Calculated properties

crystal	space group	case	measured	method	remark	result
CsNaI2O6	Pm, monoclinic	-	-	MACE-MPA-0+D3(BJ) (machine-learned potential)	-	average volume per atom 19.4 Å^3/atom
Cu3Co4Ni5	Pmm2, orthorhombic	P = 5 GPa	-	r2SCAN	-	net spin moment 0.89 Bohr magnetons per atom
Sr2Ti2P2OF2	I4/mmm, tetragonal	-	-	r2SCAN	-	average volume per atom 17.0 Å^3/atom
ScPb2TaO6	P4/mmm, tetragonal	P = 16 GPa	-	revTPSS	-	calculated energy band gap 1.80 eV
PbSnTe2	Amm2, orthorhombic	-	-	r²SCAN+rVV10	-	density 7.353 g/cm^3; mean nearest-neighbour (NN) spacing 2.964 Å; a-axis lattice constant 4.613 Å; lattice constant b 4.530 Å; c 12.56 Å; first-shell ⟨d⟩ at the Te site 3.143 Å
CaZnGe2O6	R-3, rhombohedral	-	CaZnGe2O6 (C2/c): volume = 12.01 Å³/atom (298 K, diffraction)	HSE06	-	average volume per atom 12.4 Å^3/atom
hcp Mg	P63/mmc, hexagonal	biaxially strained by +2% in the (0001) plane	unstrained Mg (P63/mmc): volume = 23.79 Å³/atom (diffraction)	TPSS	doubtful: the k-mesh, or the interpolation on it, may be too coarse	average volume per atom 23.4 Å^3/atom
AgCu3Au3	I4mm, tetragonal	-	-	HSE06	-	average volume per atom 15.2 Å^3/atom